Simulation summary

r²SCANh gives orthorhombic La2TiO5 (+0.8% uniaxial deformation along [100]) a computed VBM–CBM gap of 4.73 eV.
PET-OMAD-S+D3(BJ) (machine-learned potential) predicts that zinc indium selenide (ZnIn2Se4) (Aem2, no. 39) has a speed of sound (shear waves, polycrystal) of 1.925 km/s and a θD from the mean sound velocity of 217.9 K.
DFT (PBE) predicts that HfZrS4 (P2/m) (-2% biaxial strain in the (100) plane) has a hole conductivity effective mass (directional harmonic mean) of 0.392 m₀.
As measured, unstrained RuSb2 (Pnnm) has a volume of 21.05 Å³/atom (diffraction). DFT (PBE) predicts that marcasite-type RuSb2 (Pnnm) (+0.75% biaxial strain in the (100) plane) has a V/N of 22.6 Å3/atom.
SevenNet-0 (machine-learned potential) predicts that Ba3 Te7 Zr2 (I4/mmm, no. 139) has a V/N of 37.7 Å3/atom.
PET-OMat-S (machine-learned potential) predicts that Hf1 N2 Ti1 (P4/mmm, no. 123) has a G_VRH of 140.8 GPa, an isotropic Young's modulus in the Voigt–Reuss–Hill (VRH) scheme of 358.0 GPa, an elastic stiffness coefficient c11 of 443.0 GPa, an elastic stiffness coefficient c12 of 208.6 GPa, an elastic stiffness coefficient c13 of 130.1 GPa and an elastic stiffness coefficient c33 of 527.1 GPa.
PET-OMat-S (machine-learned potential) predicts that Ag3 Cu1 Pd2 Sn2 (Amm2, no. 38) has a V/N of 17.5 Å3/atom.
DFT-LDA predicts that B1 La1 Lu3 (Pm-3m, no. 221) has a lowest ω_opt(Γ) (< 0 if imaginary) of 52.70 cm⁻¹.
revPBE predicts that Ga1 Se1 Te1 Tl1 (C2, no. 5) (remark: doubtful: it includes the strain energy of another functional's geometry) has a heat of formation of -0.28 eV per atom.
HSE03 gives Al1 La2 O6 Sc1 (P4/mmm, no. 123) a computed VBM–CBM gap of 3.98 eV.
DFT (PBE) predicts that O6 Sn2 Ti1 Zr1 (R3m, no. 160) has a V/N of 13.9 Å3/atom.
DFT (PBE) gives Au1 Ga2 Li1 (Fm-3m, no. 225) a V/N of 16.5 Å3/atom.
DFT-LDA gives B1 N2 Sc1 (P4/mmm, no. 123) (remark: without LO-TO splitting) a top zone-centre optical mode of 743 cm⁻¹.
DFT-LDA gives Cr2 Nb1 O8 Ti1 (Cmmm, no. 65) (remark: doubtful: it includes the strain energy of another functional's geometry) a heat of formation of -2.67 eV per atom.
PET-MAD-S 1.6+D3(BJ) (machine-learned potential) predicts that Sc2InGaY2N6 (C2) has a heat of formation of -1.44 eV per atom.
r²SCAN+D4 gives Ga1 In3 Se4 (P3m1, no. 156) a hole conductivity effective mass (directional harmonic mean) of 0.213 m₀.